DFT results

PET-OMAD-S+D3(BJ) (machine-learned potential) run on orthorhombic LISe finished: cell volume per atom = 24.7 Å^3/atom
r2SCAN run on RbO3Br in R3m finished: cell volume per atom = 18.0 Å^3/atom
PBE run on calcium digermanide in P-3m1 finished: cell volume per atom = 23.7 Å^3/atom
PBE+D3(BJ) run on PbZnSe2 in R3m finished: cell volume per atom = 28.1 Å^3/atom
PET-OMAD-S+D3(BJ) (machine-learned potential) run on SiGe2N4 in I-42d finished: cell volume per atom = 10.6 Å^3/atom
PET-OMat-S+D3(BJ) (machine-learned potential) run on Ga2BAs3 in P3m1 finished: cell volume per atom = 19.7 Å^3/atom
rSCAN run on ordered AlAs0.5P0.5 in P-4m2 finished: cell volume per atom = 21.6 Å^3/atom
GFN1-xTB (tight binding) run on NbWSe3S in Cm finished: cell volume per atom = 17.4 Å^3/atom
LDA run on VMoN2 in P6_3/mmc finished: cell volume per atom = 9.0 Å^3/atom
PBEsol run on ZrGeSi2N4O2 in P1 finished: cell volume per atom = 13.7 Å^3/atom
PBEsol run on InGaO3 in R3c finished: cell volume per atom = 11.0 Å^3/atom [experiment: InGaO3 (P63/mmc): volume 11.42 Å³/atom (diffraction)]
PET-OMat-S (machine-learned potential) run on LiCa4B3N6 in Im-3m finished: cell volume per atom = 13.0 Å^3/atom [experiment: volume 12.86 Å³/atom (diffraction)]
r2SCAN run on Al2InB3SbAs5 in Cm finished: cell volume per atom = 19.8 Å^3/atom
r2SCAN run on PdPtAs4 in P2_1/c finished: cell volume per atom = 18.2 Å^3/atom
r2SCAN run on Sn2ZnO3 in C2/m finished: cell volume per atom = 16.2 Å^3/atom
PET-OMat-S (machine-learned potential) run on Ni2PtFe3 in C2/m finished: cell volume per atom = 12.2 Å^3/atom
PBE run on NiCu2Al4 in R3m finished: cell volume per atom = 14.1 Å^3/atom
r2SCAN run on Pd2SiGe in Pmc21 finished: cell volume per atom = 15.5 Å^3/atom
PBE run on CaFe2PAs in I4mm finished: cell volume per atom = 15.5 Å^3/atom
PBE run on Al6P3SbAs2 in Pm finished: cell volume per atom = 23.1 Å^3/atom
PBEsol run on MgCo6Ge6 in P6/mmm finished: cell volume per atom = 12.7 Å^3/atom [experiment: volume 13.27 Å³/atom (diffraction)]
PBE run on CuPt-ordered GaAs0.5Sb0.5 in R3m finished: cell volume per atom = 27.1 Å^3/atom
vdW-DF-C09 run on hexagonal close-packed yttrium finished: cell volume per atom = 31.0 Å^3/atom [experiment: volume 33.79 Å³/atom (diffraction)]
PBEsol run on MnFePt6 in Fm-3m (remark: not the ground state) finished: cell volume per atom = 14.4 Å^3/atom
PET-MAD-S 1.6 (machine-learned potential) run on ThRu2B2 in Fddd finished: cell volume per atom = 14.7 Å^3/atom
LDA run on graphite (carbon) in P6_3/mmc finished: cell volume per atom = 8.5 Å^3/atom [experiment: volume 8.82 Å³/atom (diffraction)]
MACE-MPA-0 (machine-learned potential) run on Ag2Al2Se3S in C2 finished: cell volume per atom = 24.5 Å^3/atom
PBE+D3(BJ) run on SrPb3 in Pm-3m finished: cell volume per atom = 31.5 Å^3/atom [experiment: SrPb3 (P4/mmm): volume 30.84 Å³/atom (diffraction)]
r2SCAN run on body-centered cubic molybdenum finished: cell volume per atom = 15.6 Å^3/atom [experiment: volume 15.59 Å³/atom (diffraction)]
PET-MAD-S 1.6 (machine-learned potential) run on rocksalt table salt finished: cell volume per atom = 22.0 Å^3/atom [experiment: volume 22.42 Å³/atom (295 K, diffraction)]
MACE-MPA-0 (machine-learned potential) run on Nb2Co2NiPtSi4 in C222 finished: cell volume per atom = 13.2 Å^3/atom
MACE-MPA-0 (machine-learned potential) run on Pb3HgSeTe3 in Amm2 finished: cell volume per atom = 34.9 Å^3/atom